* lithium niobate-type MgGeO3: HSE06 calculated band gap 4.73 eV [lab value: MgGeO3 (Pbca): optical gap = 5.68 eV (polycrystal, 295 K, diffuse reflectance)]
* Rb2K2CuCdSnAs (Pmma): r2SCAN calculated least direct gap 0.61 eV
* rock salt SnP (Fm-3m): r2SCAN density 5.80 g/cm³, energy above competing phases 56 meV/atom, states at Fermi level 0.30 per eV per atom [lab value: density = 5.86 g/cm³ (NaCl type, high-pressure phase quenched to ambient, powder X-ray diffraction)]
* AlSbO4 (P2/c), wavelength: 193, thickness: 2000, diameter: 80, bias: 5, gap: HSE06, bands: semilocal: a photodiode's simulation (drift-diffusion, with HSE06's gap and AMSET on r2SCAN's bands) photodiode bandwidth 9.88 GHz, quantum efficiency at 193 nm 100 %, bandwidth-efficiency product 9.88 GHz, saturation current density 912.1 A/cm²
* BePtS2 (P42/mmc): r2SCAN volume 16.6 Å³ per atom
* SrB3C3 clathrate: the RPA on formation and cohesion (on r2SCAN's orbitals) formation energy by the RPA -0.02 eV per atom, cohesive energy by the RPA 5.68 eV per atom
* In16O17(108) surface (Amm2): r2SCAN (remark: may be polar) surface energy 0.69 J/m²
* PbPt2O4 (P-1): r2SCAN+rVV10 volume 13.1 Å³ per atom
* HfTi3Ir4GeSb3 (R3m): r2SCAN calculated band gap 0.00 eV
* ZnMoO4(112) surface (I-4): r2SCAN surface energy 0.35 J/m²
* SiC (P6_3/mmc): r2SCANh volume 10.9 Å³ per atom [lab value: SiC (R3m): volume = 10.35 Å³/atom (diffraction)]
* Ca3ErO4 (Pm-3m): r2SCAN, for the best-conducting or the mean polarisation photon energy at which transitions between bands give an ε2 of 1 for the best-conducting or the mean polarisation 1.10 eV, energy of the lowest plasmon for the best-conducting or the mean polarisation 2.37 eV
* MgMnB2O5 (P-1): r2SCAN+U largest atomic moment 4.14 μB, magnetisation 0.00 T, lead of parallel spins over the best other order -14 meV per magnetic atom
* FeAlN2 (P-4m2): HSE06 calculated band gap 1.89 eV
* BiB2S4 (P4/nnc): r2SCAN shear modulus 30 GPa, Young's modulus 72 GPa
* MgPtSn (P-62m): r2SCAN shear modulus 35 GPa, Young's modulus 93 GPa
* GeSi2N4 (R-3): HSE06 lattice thermal conductivity in its best direction at 300 K by the Boltzmann equation in HSE06 104.39 W/(m K)
* Y2SbTe4 (Cmcm): r2SCAN, from the Fermi surface mean plasma frequency 4.93 eV
* Sr2BiF2(101) surface (I4/mmm): r2SCAN+rVV10 work function 3.54 eV
* Ta2O3F3 (Pmmm): r2SCAN (remark: the magnetic order is undecided) net moment 0.03 μB per atom
* ZnSb2 (P41212): HSE06 net moment 0.00 μB per atom
* HfCuSi2 (P4/nmm): PBEsol bulk modulus 146 GPa
* Mg3Al2N4 (P-3m1): HSE06 calculated band gap 2.93 eV
* NaLi2Ca3Mg3SbAs2Te3 (P31m): TASK calculated band gap 2.94 eV